First-principles data

Task: estimate the r2SCAN meta-GGA result for Mg6RhIn2 (P31m) (remark: doubtful).
Answer: density of states within about 0.4 eV of the Fermi level 0.353 states/eV per atom

Q: What does HSE06 hybrid DFT give for Bi substituting for Ga in delafossite CuGaO2 (R-3m) (7.69% Bi)?
A: The calculated widest gap near the Fermi level is 2.580 eV and the calculated gap between filled and empty levels is 2.580 eV.
Experimentally, undoped CuGaO2 (R-3m) has a band gap of 2.55 eV (powder, optical absorption).

Task: estimate the PBEsol+D3(BJ) result for CrB-type YGe (Cmcm, No. 63).
Answer: density of states within about 0.2 eV of the Fermi level 0.473 states/eV per atom and mean Fermi velocity 4.853 10⁵ m/s

Q: What does EV93 give for a neutral Ag-site vacancy (site 3 of 4) in hexagonal Ag2In (P-6m2, No. 187) (simulation box of 48 atoms) (remark: doubtful)?
A: The density of states within about 0.4 eV of the Fermi level is 0.254 states/eV per atom.

Q: What does r2SCAN meta-GGA give for Ca3Mg4 (I4/mmm)?
A: The volume is 30.2 Å³/atom.

Task: estimate the PET-OMat-S (machine-learned potential) result for neutral H in an interstitial position in orthorhombic V13Cr3 (Amm2, No. 38) (32-atom host supercell, Cr-rich regime).
Answer: formation energy -0.36 eV

Task: estimate the PET-OMat-S (machine-learned potential) result for the (001) face of orthorhombic Zr2TiRh3 (Immm, No. 71) (film thickness 14.6 Å).
Answer: surface energy 1.33 J/m2

Q: What does r2SCAN meta-GGA give for the (100) face of monoclinic InSbTe4 (C2/m, No. 12) (film thickness 11.1 Å)?
A: The density of states within about 0.2 eV of the Fermi level is 0.562 states/eV per atom.

Q: What does HSE06 hybrid DFT give for the (0001) surface of ZrTi2Ni9 (R-3m) (18.7 Å film)?
A: The calculated band gap is 0.00 eV.

Task: estimate the DFT (PBEsol) result for Hg substituting for Ga in tetragonal AgGaAl5 (P4/mmm, No. 123) (1-in-4 replacement).
Answer: density of states within about 0.4 eV of the Fermi level 0.401 states/eV per atom

Q: What does PBEsol+DMFT give for C substituting for O in Ni2SiO4 spinel (C doping level: 12.5%)?
A: The largest lasting moment of a d shell in the paramagnet is 1.879 μB and the largest instantaneous moment of a d shell is 1.911 μB.

Q: What does HSE06 hybrid DFT give for a (100) film of RuAl8 (about 13 Å thick ({110} on the underlying cubic axes), with Ga for the outermost Al)?
A: The calculated band gap is 0.00 eV.